Calculated properties

| Compound | Space group | System | Theory | Remark | Result | experimental value |
|---|---|---|---|---|---|---|
| 3R-WS2 | - | two-dimensional structure, 1 layer | rev-vdW-DF2 | - | ionization potential (IP) 5.85 eV | WS2 (R3m): ionisation energy = 5.74 eV (film, 1 layer) |
| hexagonal InGa2P3 | P63mc, no. 186 | In_Ga^{0} (site 2 of 2), 36-atom cell, from the pure elements | PET-MAD-S 1.6 (machine-learned potential) | - | formation enthalpy 0.27 eV | - |
| InGaSe2 | - | V_Se^{0} (next to 3 In) in a sheet, under +2% of biaxial strain in its plane, 36-atom cell | GGA-PBEsol | - | thickness between the outermost atoms 5.232 angstrom; average outward displacement of the defect's nearest neighbors -0.292 angstrom; maximum host-atom displacement 0.348 angstrom | - |
| orthorhombic TaNbO4 | Pmmm, no. 47 | - | r²SCAN | - | density of states N(E) averaged over approximately E_F ± 0.4 eV 0.387 states/eV per atom | - |
| Mo | - | - | r²SCAN | - | density of states N(E) averaged over approximately E_F ± 0.4 eV 0.610 states/eV per atom | - |
| tetragonal InGaN2 | I-42d, no. 122 | - | HSE | - | calculated widest DOS gap near the Fermi level E_F 1.487 eV; calculated gap between the highest occupied and lowest unoccupied levels 1.487 eV | In0.5Ga0.5N (alloy, wurtzite, P63mc): band gap = 1.75 eV (film, 295 K, optical absorption) |
| orthorhombic Sn2Si3CGe4 | Imm2, no. 44 | - | r²SCAN | - | density of states N(E) averaged over approximately E_F ± 0.2 eV 0.098 states/eV per atom | - |
| monoclinic Hf3TiSe8 | P2/m, no. 10 | Hf_i^{0}, 24-atom cell, from the pure elements | SevenNet-l3i5+D3(BJ) (machine-learned potential) | - | formation enthalpy -1.98 eV | - |
| monoclinic Na2Be2O3 (001) surface | P21/c, no. 14 | 9.8 Å film | MACE-MPA-0+D3(BJ) (machine-learned potential) | - | surface energy σ 1.07 J/m2 | - |
| trigonal LiAlS2 | P3m1, no. 156 | V_Al^{0}, 36-atom cell | WC | - | M_tot per cell 1 μB; highest spin moment of any atom 0.451 μB | - |
| orthorhombic PdAg2 (001) surface | Immm, no. 71 | 13.0 Å film | AM05 | - | density of states at the Fermi energy 0.356 states/eV per atom | - |
| Mg2ZnO3 | C2/m | - | MACE-MPA-0 (machine-learned potential) | - | volume 9.8 Å³ per atom | - |
| tetragonal BaPbSr2Ti4O12 | P4/mmm, no. 123 | - | GGA-PBE | doubtful | CBM effective mass 0.58 m_e | - |
| Sr6AlGaN6 | P-6 | - | PBE0+D3(BJ) | - | calculated widest DOS gap near the Fermi level E_F 2.090 eV; calculated gap between the highest occupied and lowest unoccupied levels 2.090 eV | - |
| NbMo2 | Fmmm | (100) surface, 4.8 Å film | WC | - | density of states N(E) averaged over approximately E_F ± 0.2 eV 1.313 states/eV per atom | - |
| monoclinic In3Ga2As5 | Cm, no. 8 | V_As^{0} (next to 3 Ga and 1 In), 30-atom cell | GGA-PBEsol | doubtful: the moment doesn't fit the electron count, so bands are partly filled on this k-mesh | M_tot per cell 0.550 μB; highest spin moment of any atom 0.040 μB | - |
| trigonal Sn3SiGeC3 | P3m1, no. 156 | - | vdW-DF2 | doubtful: it includes the strain energy of another functional's geometry | E_form 0.57 eV per atom | - |
| monoclinic FePtSi2 (001) surface | P21, no. 4 | 9.3 Å film | PET-OMat-S (machine-learned potential) | - | surface energy σ 1.35 J/m2 | - |
| monoclinic CaMgCl4 | C2/m, no. 12 | - | HSE06@PBE | - | calculated bandgap 6.51 eV | - |
| tetragonal BaMnCoAs2 (100) surface | I-4m2, no. 119 | 4.0 Å film | GGA-PBE | - | mean nearest-neighbor separation 2.527 angstrom; slab thickness between the outermost nuclei 4.595 angstrom; shortest interatomic contact 2.274 angstrom | - |
| trigonal GaAs | P3m1, no. 156 | P_As, 1 in 18 | r²SCAN | - | a-axis lattice constant 3.982 angstrom; c 6.568 angstrom; average of the 4 shortest interatomic distances from the doping site 2.384 angstrom; relative variation of the volume per atom -0.951 % | - |
| monoclinic Ti2SiGe (010) surface | C2/m, no. 12 | 5.5 Å film | GGA-PBE | - | density of states N(E) averaged over approximately E_F ± 0.2 eV 0.927 states/eV per atom | - |
| orthorhombic Ge3Si5 | Amm2, no. 38 | - | GFN1-xTB (tight binding) | - | volume 22.8 Å³ per atom | - |
| PtSn | - | (10-10) film, about 7 Å thick, with In for the outermost Sn | optB88-vdW | - | density of states N(E) averaged over approximately E_F ± 0.2 eV 0.532 states/eV per atom | - |
| monoclinic ScAl2N3 | Cc, no. 9 | - | GGA-PBE | - | volume 11.7 Å³ per atom | - |
| CuCrO2 | C2/m | neutral Cr-on-Cu antisite, 32-atom cell | LAK | - | M_tot per cell 5 μB; highest spin moment of any atom 3.963 μB | - |
| tetragonal Ti2VN3 | I4/mmm, no. 139 | Fe_V, 1 in 5 | BLYP | - | density of states N(E) averaged over approximately E_F ± 0.4 eV 0.522 states/eV per atom; near-E_F spin polarization 1.01 %; M_tot per cell 5.954 μB; highest spin moment of any atom 2.917 μB | - |
| monoclinic GaAlO3 | Cm, no. 8 | N_O (next to 3 Ga), 16.7% N | GGA-PBE | - | M_tot per cell 1 μB; highest spin moment of any atom 0.555 μB | - |
| monoclinic LiBiCl4 | C2/m, no. 12 | two-dimensional structure, 1 layer | PET-OMAD-S+D3(BJ) (machine-learned potential) | - | energy of cleavage 0.27 J/m2 | - |
| L12 Fe3Pd | - | - | r²SCAN | - | density of states N(E) averaged over approximately E_F ± 0.2 eV 0.972 states/eV per atom; ⟨v_F⟩ 3.132 10⁵ m/s; near-E_F spin polarization -75.13 %; highest spin moment of any atom 3.038 μB | - |
| cubic Cs2NaFeF6 (110) surface | Fm-3m, no. 225 | 6.1 Å film | GGA-PBEsol | - | highest spin moment of any atom 4.105 μB | - |
| cubic SrCaOsH6 (110) surface | F-43m, no. 216 | 7.8 Å film | PW91 | doubtful: it includes the strain energy of another functional's geometry | surface energy σ 0.76 J/m2 | - |